Calculated properties

When Ta$_2$Zr$_3$Hf$_2$ZnO$_{16}$ (P1) is calculated with HSE06, the theoretical band gap E$_g$ is 5.00 eV.
When Na4Al4Si19 (I-43m) is calculated with HSE06, the theoretical band gap E$_g$ is 0.85 eV.
We ran HSE06 on CsRbHfWB2O9 (C2) and found that its theoretical band gap E$_g$ is 5.63 eV.
When Rh$_2$CdSe$_4$ (Fd$\bar{3}$m) is calculated with r2SCAN, the theoretical band gap E$_g$ is 0.67 eV.
When BeGeN$_2$ (I$\bar{4}$2d) is calculated with evGW0, the theoretical band gap E$_g$ is 5.14 eV. Experiment gives BeGeN2 (Pmc21) a band gap of 4.9 eV (powder, diffuse reflectance).
We ran HSE06 on KNaPd3PtSe6 (P3m1) and found that its theoretical band gap E$_g$ is 1.63 eV.
We ran r2SCAN on CF-type monocalcium aluminate and found that its theoretical band gap E$_g$ is 5.47 eV.
We ran HSE06 on strontium gallium tantalate (I4/m) and found that its theoretical band gap E$_g$ is 5.69 eV.
When strontium metatantalate (P$\bar{3}$1m) is calculated with HSE06, the theoretical band gap E$_g$ is 6.06 eV. Measurements on SrTa2O6 (Pnma) find a band gap of 4.4 eV (powder, diffuse-reflection absorption spectroscopy).
We ran HSE06 on Ti$_3$CdO$_7$ (Cc) and found that its theoretical band gap E$_g$ is 4.44 eV.
We ran r2SCAN on Ir$_3$Pd$_2$CuO$_6$ (P$\bar{3}$m1) and found that its theoretical band gap E$_g$ is 0.00 eV.
We ran r2SCAN0 on scandium tantalate (C2/m) and found that its theoretical band gap E$_g$ is 6.45 eV.
When TlKSe (R3m) is calculated with DD-r2SCANH with spin-orbit coupling, the theoretical band gap E$_g$ is 2.25 eV.
We ran HSE06 on Bi7TaO16 (P-1) and found that its theoretical band gap E$_g$ is 2.48 eV.
When Nb$_7$Ti$_4$Zr$_7$TlCs$_4$O$_{42}$ (P1) is calculated with r2SCANh, the theoretical band gap E$_g$ is 4.57 eV.
When lead hafnate (R$\bar{3}$) is calculated with HSE06, the theoretical band gap E$_g$ is 4.09 eV. When PbHfO3 (perovskite, Pbam) is measured, the band gap is 3.4 eV (optical measurement).
When WYB$_4$ (Pbam) is calculated with r2SCAN+rVV10, the theoretical band gap E$_g$ is 0.27 eV.
When Hf$_2$Pb$_3$S$_7$ (Cmc2$_1$) is calculated with DD-RSH-CAM with spin-orbit coupling, the theoretical band gap E$_g$ is 2.10 eV.
We ran r2SCAN+rVV10 on Re$_8$Hg$_3$Se$_{16}$ (P$\bar{1}$) and found that its theoretical band gap E$_g$ is 1.06 eV.
We ran HSE06 on ZnCdO$_2$ (I$\bar{4}$2d) and found that its theoretical band gap E$_g$ is 1.48 eV.
When CuB6TeSe (Aea2) is calculated with r2SCAN, the theoretical band gap E$_g$ is 0.83 eV.
When Cs2NaLiHfO4 (P-1) is calculated with HSE06, the theoretical band gap E$_g$ is 4.53 eV.
When MgKHF$_2$ (P4/mmm) is calculated with HSE06, the theoretical band gap E$_g$ is 7.28 eV.
When Ni$_3$Yb (R$\bar{3}$m) is calculated with r2SCAN, the theoretical band gap E$_g$ is 0.00 eV.